First-principles data

| Formula | Space group | System | Functional | Remark | Result | lab value |
|---|---|---|---|---|---|---|
| rhombohedral Al₅NAs₄ | R3m, No. 160 | - | PBEsol+D3(BJ) | - | formation energy per atom -0.38 eV/atom | - |
| Cs | Im-3m | - | PBEsol | - | a-axis length 6.006 Å; density 2.037 g/cc; average nearest-neighbor distance 5.201 Å; smallest first-neighbour distance of cesium 5.201 Å; first-shell Cs bond distance (max.) 5.201 Å | a = 6.05 Å (bcc), density = 1.87 g/cm³ (given as relative density) |
| cubic Zr₂SiN₄ | Fd3̄m, No. 227 | - | PBEsol | - | Poisson's ratio from the Hill-averaged bulk and shear moduli 0.271; polycrystalline longitudinal elastic wave velocity v_l 8.716 km s⁻¹; v_t (polycrystal) 4.887 km s⁻¹; θ_D^el 713.4 K | - |
| rhombohedral Mn₃Co₃Ga₂ | R3̄m, No. 166 | +2.4% equibiaxial strain in (0001), other strain components zero | PBE | doubtful | net magnetization 0.31 Bohr magnetons per atom | - |
| ZrSSe | - | 2D slab, ε_biax = +2% in plane | PBE | - | calculated energy gap 0.95 eV | - |
| orthorhombic TaRuRhCo | Pmmm, No. 47 | - | PBE | - | min. optical phonon freq. at Γ (imag. as negative) 127.5 cm-1 | - |
| rhombohedral NiCoO₂ | R3̄m, No. 166 | (0001) biaxial strain, ε = +1.5% | MACE-MPA-0 (machine-learned potential) | - | volume per atom 10.7 Å³/atom | - |
| trigonal SrBrI | P3m1, No. 156 | - | GW (G₀W₀@LDA) | - | calculated energy gap 5.85 eV | SrBrI (Pnma): optical gap = 5.7 eV (78 K) |
| orthorhombic HfTiSi₄ | F222, No. 22 | - | r²SCAN | doubtful: it includes the strain energy of another functional's geometry | formation energy per atom -0.47 eV/atom | - |
| monoclinic W₂GeSi₃ | Cm, No. 8 | - | r²SCAN | - | smallest first-neighbour distance of silicon 2.584 Å; first-shell Si bond distance (max.) 2.679 Å | - |
| wurtzite BP | - | - | PBEsol+D3(BJ) | - | ε_∞ (isotropic average) 9.292 | BP (zincblende, F-43m): electronic permittivity = 8.6 |
| BaCaTi2O6 | Fm-3m | +1.5% biaxial strain in the (111) plane | rigid-ion Morse (force field) | - | ΔE vs. the undeformed cell 6.242 meV/atom; average in-plane stress (tensile positive) 5.343 GPa | - |